Simulation summary

At the Stillinger-Weber (force field) level, rhombohedral ordered Cd0.5Zn0.5S in No. 160 shows a volume of 22.2 Å³ per atom.

At the LDA level, orthorhombic CoNi2Si6 in No. 71 shows a volume of 12.5 Å³ per atom.

At the PBE+D3(BJ) level, ScB7N8 in Cm shows a volume of 9.4 Å³ per atom.

According to PET-OMat-S (machine-learned potential), SiC in Imm2 (-4.5% biaxial strain in the (001) plane) has a volume of 10.3 Å³ per atom. In the lab, unstrained SiC (51-layer polytype, R3m) shows a volume of 10.34 Å³/atom (diffraction).

According to PBE+D3, tetragonal AuBr in No. 138 has a volume of 27.1 Å³ per atom. As measured, it has a volume of 28.02 Å³/atom (diffraction).

At the GFN1-xTB (tight binding) level, monoclinic InGa5N6 in No. 8 shows a volume of 13.6 Å³ per atom.

According to r2SCAN, LiI in Fm-3m (at 1 GPa) has a volume of 25.9 Å³ per atom. As measured, LiI (Fm-3m) at ambient pressure has a volume of 27.00 Å³/atom (diffraction).

At the PET-OMat-S (machine-learned potential) level, trigonal Al2NP in No. 156 shows a volume of 15.2 Å³ per atom.

According to SevenNet-l3i5 (machine-learned potential), monoclinic TaSbO5 in No. 12 has a volume of 14.1 Å³ per atom.

At the SevenNet-l3i5 (machine-learned potential) level, trigonal IrCo2 in No. 164 (+1.6% equibiaxial strain in (0001)) shows a volume of 12.6 Å³ per atom.

According to PBE, cubic perovskite PbMoO3 has a volume of 13.0 Å³ per atom.

At the SevenNet-0+D3(BJ) (machine-learned potential) level, triclinic ordered Cd0.25Zn0.75O in No. 1 (P1-ordered, unlike-pair fraction 42%) shows a volume of 13.2 Å³ per atom.